At the PW91 level, delafossite CuInO2 (R-3m) shows a theoretical band gap of 0.2 eV.
According to SevenNet-l3i5 (machine-learned potential), Cu$_7$AuIn$_4$ (P-6m2) (at 8 GPa) has a volume of 15 Å³ per atom.
At the DFT-LDA level, Cu2CoSnSe4 (C2) (+3% biaxial strain in the (001) plane) shows a largest spin moment on one atom of 1.893 μB.
According to r²SCAN+rVV10, Al$_3$PAsSb (Imm2) (remark: doubtful: it includes the strain energy of another functional's geometry) has a formation energy of -0.5 eV per atom.
At the GGA-PBEsol level, ScAlN$_2$ (P4/mmm) shows a lattice constant a of 3.033 Å, a lattice constant c of 4.310 Å, a density of 4.185 g/cm³ and a mean distance to the nearest neighbour of 2.145 Å.
According to PET-OMat-S (machine-learned potential), a sheet of Bi2SeTe2 (remark: without LO-TO splitting) has a highest zone-center phonon frequency of 154 cm⁻¹.
According to DFT-LDA, In3PAs2 (P3m1) has a volume of 27 Å³ per atom.
According to DFT-LDA, NaCl-type SnSe (-1.5% uniaxial strain along [001]) (remark: without LO-TO splitting) has a highest zone-center phonon frequency of 74 cm⁻¹.
At the SevenNet-0 (machine-learned potential) level, Mn$_3$PtNi$_2$Sb$_3$ (P3m1) shows a formation energy of -0.2 eV per atom.
According to Stillinger-Weber (force field), Cd$_2$HgS$_3$ (P3m1) (+2% biaxial strain in the (0001) plane) has a volume of 26 Å³ per atom.
At the GLLB-SC level, Mg$_2$ZnO$_3$ (I4/mmm) (+0.75% biaxial strain in the (001) plane) shows a theoretical band gap of 4.5 eV.
Experiment gives InN (P63mc) a volume of 15.39 Å³/atom (diffraction). At the SevenNet-l3i5 (machine-learned potential) level, B1 InN shows a volume of 13 Å³ per atom.
At the PET-MAD-S 1.6 (machine-learned potential) level, Co$_4$Hf$_4$Si$_7$ (I4/mmm) (-1% biaxial strain in the (001) plane) shows an energy relative to the unstrained cell of 3.461 meV/atom and a mean in-plane stress, positive in tension of -4.140 GPa.
According to PBE+D3(BJ), berndtite (SnS$_2$) (P-3m1) (-3.6% biaxial strain in the (0001) plane, other dimensions held) has an energy relative to the unstrained cell of 32.12 meV/atom and a mean in-plane stress, positive in tension of -6.785 GPa.
At the RPBE level, ZrVSiGe (Pm) shows a density of states within about 0.2 eV of the Fermi level of 0.737 states/eV per atom.
At the GGA-PBE level, Nd$_2$CrAl$_3$ (P6$_3$/mmc) shows a lattice constant a of 9.359 Å and a lattice constant c of 7.256 Å.
According to MACE-MPA-0+D3(BJ) (machine-learned potential), AlIn$_2$GaO$_6$ (R3) has a shear modulus (Hill average) of 82.08 GPa, a Young's modulus (Hill average) of 214.9 GPa, an elastic constant C11 of 328.3 GPa, an elastic constant C12 of 160.3 GPa, an elastic constant C13 of 117.0 GPa and an elastic constant C33 of 263.7 GPa.
Experimentally, Ag3Sb (Pmm2) has a = 3.008, b = 4.828, c = 5.214 Å (on the paper's own axes) and a density of 9.74 g/cm³ (dyscrasite). At the GGA-PBEsol level, Ag3Sb (Pmm2) shows a lattice constant a of 3.144 Å, a lattice constant b of 4.687 Å, a lattice constant c of 5.110 Å, a density of 9.819 g/cm³ and a mean distance to the nearest neighbour of 2.899 Å.
In the lab, SiC (R3m) shows a volume of 10.35 Å³/atom (diffraction). At the PET-OMat-S (machine-learned potential) level, SiC (P3m1) shows a volume of 10 Å³ per atom.
At the DFT-LDA level, GeHgMg₂O₄ (R3m) shows a density of states within about 0.2 eV of the Fermi level of 0.255 states/eV per atom.
At the LAK level, Sb (P4/mmm) shows a density of states within about 0.4 eV of the Fermi level of 0.500 states/eV per atom.
According to GGA-PBEsol, Ti$_4$Pt$_3$NiGe$_4$ (R3m) (+1.5% biaxial strain in the (0001) plane) (remark: doubtful) has a mean electron effective mass of 2.41 electron masses.
At the WC level, NiCu$_2$Ag (P4/mmm) shows a formation energy of 0.2 eV per atom.
At the DFT-LDA level, NaCoZr$_2$H$_{11}$ (C2/m) shows a volume of 8 Å³ per atom.